Calculated properties

r2SCAN+rVV10 run on BiSc2SbO8 (Cm) finished: volume per atom = 12.3 Å3/atom
r²SCAN run on gamma-brass Ag9In4 finished: volume per atom = 18.8 Å3/atom [lab value: volume = 18.78 Å³/atom (diffraction)]
r2SCAN+rVV10 run on RbY2AgSe4 (Cmcm) finished: volume per atom = 27.1 Å3/atom
r²SCAN run on HfZrO2Se2 (P21) finished: volume per atom = 16.5 Å3/atom
r²SCAN run on AlVO4 (C2/m) finished: volume per atom = 10.6 Å3/atom
r²SCAN run on MnNiAl2 (Fm-3m), no spin finished: volume per atom = 11.8 Å3/atom
r2SCAN+rVV10 run on GdBi31O16Se31S (P4mm) finished: volume per atom = 23.8 Å3/atom
r2SCAN+rVV10 run on Zr3Pd3CdAs2 (Imm2) finished: volume per atom = 19.7 Å3/atom